First-principles data

At the PET-OMAD-S (machine-learned potential) level, TaNb2N3 (space group Cm) (+1.5% biaxial strain in the (001) plane) shows an energy relative to the unstrained structure of 8.555 meV atom⁻¹ and a mean in-plane stress (negative in compression) of 8.586 GPa. According to PBE+D3(BJ), WMoS<sub>2</sub>Se<sub>2</sub> (space group P-6m2) has an a-axis length of 3.211 angstrom, a lattice constant c of 12.45 angstrom, a ρ of 7.495 g/cm³, an average distance from each atom to its closest neighbor of 2.468 angstrom, a shortest Se–neighbor distance in the first coordination shell of 2.515 angstrom and a first-shell Se bond distance (max.) of 2.515 angstrom. According to PBEsol, zinc-blende InP (space group F-43m) (+2% biaxial strain in the (001) plane) has a mean atomic volume of 25.7 Å³ per atom. In experiments on unstrained InP (F-43m), the volume is 25.03 Å³/atom (diffraction). At the GLLB-SC level, lithium niobate-type zinc metagermanate (+2% biaxial strain parallel to (10-10), zero out-of-plane strain) shows a m<sub>h</sub>* (harmonic average over directions) of 3.135 m0. At the PBE level, InAlO3 (space group Pm-3m) (at 3 GPa) shows an a-axis length of 3.692 angstrom, a ρ of 6.261 g/cm³, an average distance from each atom to its closest neighbor of 1.999 angstrom, a shortest In–neighbor distance in the first coordination shell of 2.611 angstrom, a first-shell In bond distance (max.) of 2.611 angstrom and a volume change of -1.598 %. At the HSE06@PBE level, MgZn<sub>2</sub>Te<sub>3</sub> (space group P-4m2) (sheared by +4.5% between the [100] and [001] axes) shows a calculated E<sub>g</sub> of 2.27 eV. According to optB88-vdW, TiPdSi<sub>2</sub> (space group P2<sub>1</sub>/m) (at 9 GPa) has a density of electronic states g(E) within roughly 0.2 eV on either side of the Fermi level of 0.333 states/eV per atom. At the PET-MAD-S 1.6 (machine-learned potential) level, Pd2Si (space group P-62m) (+2.4% uniaxial strain along [1-100]) shows an energy relative to the unstrained structure of 2.203 meV atom⁻¹ and a tension-positive uniaxial stress of 2.119 GPa. At the LDA level, Ge<sub>4</sub>SnSeTe<sub>4</sub> (space group P4mm) shows a mean atomic volume of 27.4 Å³ per atom. At the r2SCAN level, Fe<sub>2</sub>SiO<sub>5</sub> (space group Cmc2<sub>1</sub>) shows a maximum local spin moment of 4.030 μB. At the HSE06@PBE level, ordered Ge<sub>0.625</sub>Si<sub>0.375</sub> (space group Cm) (ε_[100] = +1.5%, uniaxial) shows a calculated E<sub>g</sub> of 0.92 eV. According to PBE, ordered ZnS<sub>0.5</sub>Se<sub>0.5</sub> (space group P3m1) (-4.5% biaxial strain parallel to (0001), zero out-of-plane strain) has a CBM effective mass of 0.15 m0. According to RPBE, δ-hafnium nitride has a density of electronic states g(E) within roughly 0.2 eV on either side of the Fermi level of 0.310 states/eV per atom and a mean Fermi speed of 10.74 10⁵ m/s. According to HSE06@PBE, YInF6 (space group P4/mmm) (-1.5% biaxial strain in the (110) plane) has a calculated direct gap E<sub>g</sub>,dir of 7.326 eV. According to LDA, Al<sub>5</sub>GaN<sub>6</sub> (space group P31m) (-4.5% uniaxial deformation along [0001], cell otherwise fixed) has an energy relative to the unstrained structure of 25.04 meV atom⁻¹ and a tension-positive uniaxial stress of -17.08 GPa. At the PBE level, Zn<sub>7</sub>S<sub>2</sub>Se<sub>5</sub> (space group R3m) (ε_[0001] = +2.25%, uniaxial) shows a calculated direct gap E<sub>g</sub>,dir of 1.073 eV. At the PET-MAD-S 1.6 (machine-learned potential) level, ordered Si<sub>0.5</sub>Sn<sub>0.5</sub> (space group P3m1) shows an elastic tensor component C<sub>44</sub> of 26.27 GPa, a ν<sub>H</sub> of 0.270, an estimated Vickers hardness (empirical correlation) of 4.787 GPa, a longitudinal wave velocity of the polycrystalline aggregate of 4.749 km s⁻¹, a polycrystalline shear wave velocity of 2.667 km s⁻¹ and a Debye temperature (elastic) of 293.3 K. At the PBE+U level, KCoZr2F11 (space group C2/m) shows a maximum local spin moment of 2.820 μB. According to MACE-MPA-0 (machine-learned potential), CaPbZrTiO6 (space group Pmm2) (remark: doubtful: it relaxed to a cell whose proportions differ from the given one's by over 8%; without LO-TO splitting) has a highest Γ-point phonon frequency of 745 1/cm. At the PBEsol level, nickel oxide (space group Fm-3m) ((001) plane strained biaxially by +1%) (remark: not the ground state) shows a ρ of 7.078 g/cm³, an average distance from each atom to its closest neighbor of 2.033 angstrom, a shortest Ni–neighbor distance in the first coordination shell of 2.033 angstrom, a first-shell Ni bond distance (max.) of 2.076 angstrom and a perpendicular strain ε<sub>⊥</sub> along the (001) normal of -1.063 %. Measurements on unstrained NiO (bunsenite, Fm-3m) find a density of 6.809 g/cm³ (X-ray density). At the r2SCAN+D3(BJ)-ATM level, antifluorite Rb2Se (space group Fm-3m) (+1.6% biaxial strain in the (110) plane) shows an energy relative to the unstrained structure of 1.694 meV atom⁻¹ and a mean in-plane stress (negative in compression) of 0.393 GPa. At the GFN1-xTB (tight binding) level, Al4NP2As (space group R3m) shows a minimum optical phonon frequency ω<sub>min</sub> at the Γ point (imaginary modes negative) of 48.87 1/cm. At the SevenNet-l3i5 (machine-learned potential) level, Na2HCl (space group R-3m) (remark: without LO-TO splitting) shows a highest Γ-point phonon frequency of 596 1/cm. At the LAK level, ordered Hf<sub>0.25</sub>Zr<sub>0.75</sub>Si (space group Pm) (remark: doubtful: it includes the strain energy of another functional's geometry) shows a heat of formation of -0.86 eV/atom. At the r2SCAN level, half-Heusler ErNiSb (space group F-43m) ((001) plane strained biaxially by -0.75%) shows a mean Fermi speed of 0.198 10⁵ m/s, a spin polarization near the Fermi level of -98.75 % and a maximum local spin moment of 2.887 μB. According to AM05, HfZr<sub>2</sub>TiSe<sub>8</sub> (space group Pmm2) (remark: doubtful: it includes the strain energy of another functional's geometry) has a heat of formation of -0.95 eV/atom. At the rev-vdW-DF2 level, Ge<sub>2</sub>SbGaTe<sub>5</sub> (space group P3m1) ((0001) plane strained biaxially by -1%) shows a density of electronic states g(E) within roughly 0.2 eV on either side of the Fermi level of 0.329 states/eV per atom, an energy relative to the unstrained structure of 1.422 meV atom⁻¹ and a mean in-plane stress (negative in compression) of -0.711 GPa. According to rev-vdW-DF2, InGaSe2 (space group P3m1) (-3% uniaxial strain along [11-20]) has an a-axis length of 3.912 angstrom, a lattice constant c of 33.05 angstrom, a ρ of 5.297 g/cm³, an average distance from each atom to its closest neighbor of 2.562 angstrom, a shortest In–neighbor distance in the first coordination shell of 2.630 angstrom and a first-shell In bond distance (max.) of 2.794 angstrom. According to HSE06, indium nitride (space group F-43m) has a calculated E<sub>g</sub> of 0.38 eV. Measurements on InN (F-43m) find a band gap of 0.61 eV (zincblende, direct). According to WC, ilmenite zinc metastannate ((0001) plane strained biaxially by +1.5%) has a calculated direct gap E<sub>g</sub>,dir of 1.362 eV. When unstrained ZnSnO3 (R-3) is measured, the optical gap is 3.7 eV (at an unstated temperature, by optical absorption). At the PBE0 level, GaB<sub>3</sub>N<sub>2</sub>P<sub>2</sub> (space group Amm2) shows a calculated direct gap E<sub>g</sub>,dir of 1.300 eV. At the PBE level, W<sub>4</sub>BSe (space group I-4m2) (using the W<sub>4</sub>BS cell parameters) shows an average distance from each atom to its closest neighbor of 2.276 angstrom and an avg. NN distance at the Se site (6 neighbors) of 2.340 angstrom.